First-principles data

Calculations on ordered WS0.75SeTe0.25 [#8] with rev-vdW-DF2 yield a volume per atom of 20.3 Å³ per atom.

Calculations on In2TeSe [Cm] with PET-OMat-S+D3(BJ) (machine-learned potential) yield a volume per atom of 28.3 Å³ per atom.

With DFT (r2SCAN), we obtain for Mg2Zn5O7 [#160] (+0.5% biaxial strain in the (10-10) plane) a volume per atom of 11.9 Å³ per atom.

Calculations on CoNi4Si10 [I4/mmm] (-2% uniaxial strain along [100]) with DFT (PBEsol) yield a volume per atom of 12.8 Å³ per atom.

Calculations on Er6Co2Ga [#71] with DFT (PBE) yield a volume per atom of 23.4 Å³ per atom.

Calculations on YAl2N3 [#71] with DFT (PBE) yield a volume per atom of 10.9 Å³ per atom.

With SevenNet-0+D3(BJ) (machine-learned potential), we obtain for Bi4O4Cl3Br [Amm2] (+1.5% biaxial strain in the (001) plane) a volume per atom of 19.2 Å³ per atom.

With Stillinger-Weber (force field), we obtain for ordered Cd0.6Zn0.4S [#160] a volume per atom of 22.6 Å³ per atom.

Calculations on Mo2Ir [#225] with PET-OMat-S (machine-learned potential) yield a volume per atom of 18.2 Å³ per atom.

With revPBE, we obtain for Ga3AsP2 [#156] a volume per atom of 22.7 Å³ per atom.

Calculations on PbRuO3 [R3m] with MACE-MPA-0 (machine-learned potential) (remark: not the ground state) yield a volume per atom of 13.0 Å³ per atom.

Calculations on Ba3AlAs3 [#64] (+1.5% biaxial strain in the (001) plane) with PET-OMAD-S+D3(BJ) (machine-learned potential) yield a volume per atom of 31.2 Å³ per atom. In experiments on unstrained Ba3AlAs3 (Cmce), the volume is 32.33 Å³/atom (200 K, diffraction).

With DFT (PBEsol), we obtain for ordered LiFeP0.5As0.5 [#99] (-0.75% uniaxial strain along [001]) a volume per atom of 13.6 Å³ per atom.

Calculations on IrPdGeSi [#6] with DFT-LDA yield a volume per atom of 14.7 Å³ per atom.

Calculations on ordered Mo0.75W0.25S2 [#44] (+1% biaxial strain in the (010) plane) with r2SCAN+D3(BJ) yield a volume per atom of 18.2 Å³ per atom.

With rev-vdW-DF2, we obtain for rhombohedral antimony(III) iodide [#148] a volume per atom of 41.0 Å³ per atom. When it is measured, the volume is 42.20 Å³/atom (diffraction).

With DFT-LDA, we obtain for ordered W0.5Mo1.5N [#12] (+2% biaxial strain in the (010) plane) a volume per atom of 12.1 Å³ per atom.

Calculations on MnCuTe2 [#164] with DFT (PBEsol) yield a volume per atom of 20.6 Å³ per atom.

Calculations on Au3Ga3Bi2 [Pmm2] with PET-OMAD-S (machine-learned potential) yield a volume per atom of 23.3 Å³ per atom.

With DFT (PBE), we obtain for CuGaCr4S8 [#216] (+1% uniaxial strain along [111]) a volume per atom of 17.8 Å³ per atom.

Calculations on AgH2N [#138] with MACE-MPA-0+D3(BJ) (machine-learned potential) yield a volume per atom of 9.5 Å³ per atom.

Calculations on AsGa3N4 [#156] with PET-OMat-S+D3(BJ) (machine-learned potential) yield a volume per atom of 12.5 Å³ per atom.

With SevenNet-0 (machine-learned potential), we obtain for Na4IrO4 [#87] (-3.6% uniaxial strain along [110]) a volume per atom of 13.8 Å³ per atom.

Calculations on Mg3Cd3Sb4 [P-42m] (at 6 GPa) with CHGNet 0.3.0 (machine-learned potential) yield a volume per atom of 27.4 Å³ per atom.